Calculations on full-Heusler MnFe₂Si ((001)-plane biaxial strain: +3%) with MS-B86bl yield an average volume per atom of 10.9 Å3/atom. Experimentally, unstrained MnFe2Si (Fm-3m) has a volume of 10.92 Å³/atom (diffraction).
Calculations on BaCaPH (P63mc) with optB88-vdW (remark: doubtful) yield a reciprocal of the direction-averaged inverse hole effective mass of 1.665 mₑ.
Calculations on γ-CuTi-type TiAg (ε_[110] = -1.6%, uniaxial) with HSE06 (remark: doubtful) yield a mean density of states in a window of roughly ±0.2 eV centred on EF of 0.284 states/eV per atom and an average Fermi velocity of 5.274 10⁵ m/s.
Calculations on ZnHfO₃ (#161) with SevenNet-0 (machine-learned potential) yield a frequency of the lowest Γ-point optical mode (negative values denote imaginary frequencies) of 77.61 cm^-1.
With PBEsol, we obtain for In₃GaAl₂As₆ (#8) an estimated Vickers hardness (empirical correlation) of 4.966 GPa, a longitudinal sound velocity vl (polycrystalline) of 4.639 km/s, a polycrystalline transverse sound velocity of 2.563 km/s and a Debye temperature from elastic constants of 289.4 K.
Calculations on Ti₄Rh₄AsP₃ (#215) with SOGGA yield an average volume per atom of 15.5 Å3/atom.
Calculations on Rb₂FeF₅ (#123) with HSE06 yield a largest local magnetic moment (spin contribution) of 4.315 Bohr magnetons. Experiment gives Rb2FeF5 (Pnma) an ordered moment of 3.4 μB (for Fe, extrapolated to low temperature, non-collinear, neutron diffraction).
With r²SCAN, we obtain for Al2PbZrO6 (R3) (R3 order with 100% unlike pairs) a lattice parameter a of 5.270 angstrom, a cell length c of 13.44 angstrom, a ρ of 6.909 g/cm^3 and an average nearest-neighbour interatomic distance of 1.975 angstrom.
With HSE06, we obtain for In₄C₂SSe (#82) an electron effective mass m* of 0.10 mₑ.
With M06-2X, we obtain for β-tungsten disilicide (ε_[0001] = +2%, uniaxial) a calculated smallest direct gap of 3.284 eV and a median photon energy of the optical transitions of 6.608 eV.
Calculations on InB₇P₆As₂ (#156) with HSE06 (remark: doubtful: it includes the strain energy of another functional's geometry) yield a ΔHf of -0.31 eV per atom.
With PET-OMat-S (machine-learned potential), we obtain for Co₄Rh₅Zn (#123) (ε_[100] = +2%, uniaxial) an average volume per atom of 13.0 Å3/atom.
Calculations on MgTlO₆Br (#149) with r²SCAN yield a lattice parameter a of 5.071 angstrom and a cell length c of 4.667 angstrom.
With PBEsol, we obtain for Hf2ZrTiO8 (I-42m) an average volume per atom of 10.7 Å3/atom.
Calculations on spinel zinc gallate with HSE06 yield a calculated energy band gap of 4.34 eV.
Calculations on Ni8AgAu3 (P-6m2) (on the lattice of Ni8AgIn3) with PBEsol yield an average nearest-neighbour interatomic distance of 2.480 angstrom and an average of the 11 shortest interatomic distances from the Au site of 2.637 angstrom.